NaLaGe (sodium lanthanum germanide) (space group P-62m, No. 189) by DFT (r2SCAN) -> net moment 0.00 μB per atom
BaLu<sub>2</sub>ZnO<sub>5</sub> (barium lutetium zinc oxide) (space group P4mm, No. 99) by r2SCANh -> net moment 0.00 μB per atom
Cs<sub>2</sub>Pt intermetallic (space group P6<sub>3</sub>/mmc, No. 194), spin-paired calculation by DFT (r2SCAN) -> calculated least direct gap 2.08 eV
Cr<sub>5</sub>B<sub>3</sub> (chromium boride) (space group I4/mcm, No. 140) by DFT (PBE) -> density 6.61 g/cm³, energy above competing phases -8 meV/atom, cohesive energy 5.34 eV/atom, states at Fermi level 0.78 per eV per atom
EuSbO<sub>4</sub> (space group P2/c, No. 13) by DFT (r2SCAN) -> density 7.10 g/cm³, energy above competing phases 44 meV/atom, cohesive energy 4.97 eV/atom
LiNaGeS<sub>3</sub> (space group P3<sub>1</sub>, No. 144) by hybrid DFT (HSE06) -> calculated least direct gap 3.41 eV
Cr2MnN (space group C2221), no spin by DFT (r2SCAN) -> energy of formation 0.00 eV per atom
beta-NaFeO2-type GaLiS<sub>2</sub> by G0W0 with the Wannier-Mott model (from r2SCAN) (remark: with the binding by the Wannier-Mott model) -> calculated optical gap by G0W0 and the Bethe-Salpeter equation 4.79 eV [measured: band gap 3.93 eV (300 K, optical absorption)]
AgZnVO<sub>4</sub> (silver zinc vanadium oxide) (space group Cc, No. 9) by DFT (r2SCAN) -> volume 14.2 Å³ per atom
KPt<sub>4</sub>Ge<sub>2</sub> (potassium platinum germanide) (space group Cmmm, No. 65), spin-paired calculation by DFT (r2SCAN) -> density 11.47 g/cm³, cohesive energy 4.85 eV/atom, states at Fermi level 0.39 per eV per atom
Tl2ThF6 (space group P-62m) by r2SCAN+rVV10 -> density 8.17 g/cm³, energy above competing phases 3 meV/atom, cohesive energy 5.20 eV/atom
Tm2PtZn3 (space group R-3m) by DFT (r2SCAN) -> energy of formation -0.67 eV per atom
Na<sub>2</sub>AuSb (sodium gold antimonide) (space group Cmcm, No. 63) by hybrid DFT (HSE06) -> net moment 0.00 μB per atom
RbScSiO4 (space group R-3) by DD-r2SCANH with spin-orbit coupling -> excess of the least direct gap over the band gap by DD-r2SCANH 0.02 eV
Zr3Fe2H8 (space group Cmmm) by DFT (r2SCAN) -> energy of formation -0.38 eV per atom
NaSnP (sodium tin phosphide) (space group P6<sub>3</sub>mc, No. 186) by optB86b-vdW -> volume 26.1 Å³ per atom